{"formula": "Ba2LaTaO6", "sg": "R-3", "case": "-1.2% biaxial strain in the (10-10) plane", "xc": "HSE06", "lattice constant c [Å]": 14.62, "density [g/cm³]": 7.205, "mean distance to the nearest neighbour [Å]": 2.174, "shortest distance from Ba to its first shell of neighbours [Å]": 2.704, "longest distance from Ba to its first shell of neighbours [Å]": 2.759, "strain normal to the (10-10) plane [%]": 1.242}
{"formula": "berndtite (SnS₂)", "sg": "P3̄m1, #164", "case": "(101̄0) biaxial strain, ε = -1.6%", "xc": "HSE06+D3", "lattice constant c [Å]": 5.980, "density [g/cm³]": 4.454, "mean distance to the nearest neighbour [Å]": 2.542, "shortest distance from Sn to its first shell of neighbours [Å]": 2.542, "longest distance from Sn to its first shell of neighbours [Å]": 2.568, "strain normal to the (10-10) plane [%]": 0.504, "experiment": "unstrained SnS2 (P-3m1): c = 5.899 Å (powder, X-ray diffraction); unstrained SnS2 (berndtite, P-3m1): density = 4.5 g/cm³ (synthetic)"}
{"formula": "Ta2CrFe", "sg": "P4/mmm", "xc": "r2SCAN", "remark": "doubtful", "lattice constant c [Å]": 6.121}
{"formula": "Ge₃Si₂C", "sg": "P3m1, #156", "case": "(101̄0) biaxial strain, ε = +0.5%", "xc": "r2SCAN", "lattice constant c [Å]": 9.158, "density [g/cm³]": 4.324, "mean distance to the nearest neighbour [Å]": 2.164, "shortest distance from Si to its first shell of neighbours [Å]": 1.894, "longest distance from Si to its first shell of neighbours [Å]": 2.412, "strain normal to the (10-10) plane [%]": -0.287}
{"formula": "CuYSe₂", "sg": "P3m1, #156", "xc": "r2SCAN", "remark": "doubtful: two programs disagree under PBEsol", "lattice constant c [Å]": 7.002}
{"formula": "FeS", "sg": "P4/nmm, #129", "case": "ε_[100] = +1%, uniaxial", "xc": "r2SCAN+D3(BJ)", "lattice constant c [Å]": 4.973, "density [g/cm³]": 4.637, "mean distance to the nearest neighbour [Å]": 2.141, "shortest distance from Fe to its first shell of neighbours [Å]": 2.141, "longest distance from Fe to its first shell of neighbours [Å]": 2.149, "mean transverse strain [%]": -0.430, "experiment": "unstrained FeS (mackinawite, P4/nmm): a = 3.676, c = 5.032 Å (Fe-rich Fe1+xS, x = 0.01-0.08), density = 4.3 g/cm³ (natural mineral, minor Ni, calculated from X-ray cell)"}
{"formula": "Hf4CN3", "sg": "P-3m1", "xc": "r2SCAN", "remark": "doubtful: two programs disagree under PBEsol", "lattice constant c [Å]": 10.92}
{"formula": "LaMnSbO₆", "sg": "P312, #149", "case": "(101̄0) biaxial strain, ε = -2%", "xc": "HSE06", "lattice constant c [Å]": 5.111, "density [g/cm³]": 5.930, "mean distance to the nearest neighbour [Å]": 1.954, "shortest distance from La to its first shell of neighbours [Å]": 2.401, "longest distance from La to its first shell of neighbours [Å]": 2.446, "strain normal to the (10-10) plane [%]": 1.692}